First-principles data

* C₅NbTa₂Ti₂ (space group R3m), (101̄0) plane strained biaxially by +0.5%: MACE-MPA-0 (machine-learned potential) volume 10.9 Å³/atom
* monoclinic hafnium molybdate (space group C2/c), (001) plane strained biaxially by +1%: SevenNet-0 (machine-learned potential) volume 13.6 Å³/atom
* Al₂As₃Ga (space group Imm2), (001) plane strained biaxially by +1%: GFN1-xTB (tight binding) volume 22.6 Å³/atom
* zirconium diphosphide (space group Pnma), -1.5% [010] uniaxial strain: DFT (PBEsol) volume 16.1 Å³/atom; vs measured: unstrained ZrP2 (Pnma): volume = 16.69 Å³/atom (diffraction)
* holmium diboride (space group P6/mmm), (0001) plane strained biaxially by +1%: r2SCAN meta-GGA volume 12.0 Å³/atom; vs measured: unstrained HoB2 (P6/mmm): volume = 11.85 Å³/atom (diffraction)
* C₆MoNbW₄ (space group P6̄m2): DFT (PBEsol) volume 10.4 Å³/atom
* hcp metallic rhodium (space group P6₃/mmc), +0.5% [0001] uniaxial strain: DFT (PBE) volume 14.1 Å³/atom; vs measured: unstrained Rh (Fm-3m): volume = 13.75 Å³/atom (diffraction)
* GeSiTi₂ (space group C2/m): DFT (PBEsol) volume 14.9 Å³/atom